Computed values

Calculations on chalcopyrite-type CuPN$_2$ (-1.2% strain applied along the [001] axis) with GGA-PBEsol yield a volume of 9.4 Å³ per atom.
With HSE06, we obtain for PdTa (P4/nmm, no. 129) (-0.8% strain applied along the [100] axis) a volume of 16.3 Å³ per atom.
Calculations on In2Al3As2Sb3 (R3m) with r²SCAN yield a volume of 29.0 Å³ per atom.
Calculations on hexagonal Pd$_2$Ge (+1% (0001) biaxial strain) with r²SCAN yield a volume of 15.1 Å³ per atom.
Calculations on BiBa$_4$AsO$_8$ (Cmmm, no. 65) (+0.75% strain applied along the [100] axis) with GGA-PBEsol yield a volume of 16.5 Å³ per atom.
With r²SCAN, we obtain for Ti$_2$PbO$_5$ (Pmmn, no. 59) (P = 6 GPa) a volume of 11.6 Å³ per atom.
With GGA-PBEsol, we obtain for SnBa$_2$S$_3$ (P$\bar{3}$m1, no. 164) a volume of 29.2 Å³ per atom.
With PET-OMAD-S+D3(BJ) (machine-learned potential), we obtain for indium gallium zinc oxide (R3m, no. 160) a volume of 11.5 Å³ per atom.
With EAM (force field), we obtain for TaW3 (P4/mmm) a volume of 16.3 Å³ per atom.
Measurements on unstrained Ag (Fm-3m) find a volume of 16.87 Å³/atom (diffraction). Calculations on metallic silver (-0.8% strain applied along the [111] axis) with AM05 yield a volume of 16.6 Å³ per atom.
Calculations on cubic TaBiBa$_2$O$_6$ with GGA-PBEsol yield a volume of 15.7 Å³ per atom.
Calculations on Sn$_2$Ge$_3$Se$_2$Te$_3$ (R3m, no. 160) with r2SCAN+rVV10 yield a volume of 27.2 Å³ per atom.
Calculations on gallium germanium telluride (C2/m, no. 12) (+2.25% strain applied along the [100] axis) with r2SCAN+rVV10+SOC yield a volume of 28.0 Å³ per atom.
With r²SCAN, we obtain for ordered Ga$_{0.6}$Al$_{0.4}$N (R3m, no. 160) a volume of 11.0 Å³ per atom.
Experimentally, NbS (P-6m2) has a volume of 15.55 Å³/atom (diffraction). Calculations on niobium(II) sulfide (P$\bar{6}$m2, no. 187) with SevenNet-0 (machine-learned potential) yield a volume of 15.8 Å³ per atom.
Calculations on Y$_2$SH$_4$ (R$\bar{3}$m, no. 166) with r²SCAN yield a volume of 11.9 Å³ per atom.
With r²SCAN, we obtain for AuPtLaAg (R3m, no. 160) a volume of 22.4 Å³ per atom.
Calculations on Na$_2$TeBr$_3$Cl$_3$ (Cm, no. 8) with GGA-PBEsol yield a volume of 30.2 Å³ per atom.
With r²SCAN, we obtain for Mg2Cd3S5 (R-3m) a volume of 19.3 Å³ per atom.
Calculations on Sc$_4$CaSrO$_8$ (F$\bar{4}$3m, no. 216) with MACE-MPA-0+D3(BJ) (machine-learned potential) yield a volume of 13.8 Å³ per atom.
With rev-vdW-DF2, we obtain for CdAgCa$_2$ (Fm$\bar{3}$m, no. 225) a volume of 25.9 Å³ per atom.
Calculations on ScPdCuSn (F-43m) with r²SCAN yield a volume of 16.9 Å³ per atom.
With HSE06, we obtain for W4VN5 (P-6m2) a volume of 9.7 Å³ per atom.
Calculations on Rh$_3$Ti$_2$Y (P4/mmm, no. 123) with PET-OMAD-S (machine-learned potential) yield a volume of 16.0 Å³ per atom.